LuCuW2O8 (P2/c): calculated and measured properties

Volume
- experiment: 12.02 Å³/atom (diffraction)
- calculated, r²SCAN+rVV10: 11.75 Å³/atom
- calculated, DFT (r2SCAN): 11.93 Å³/atom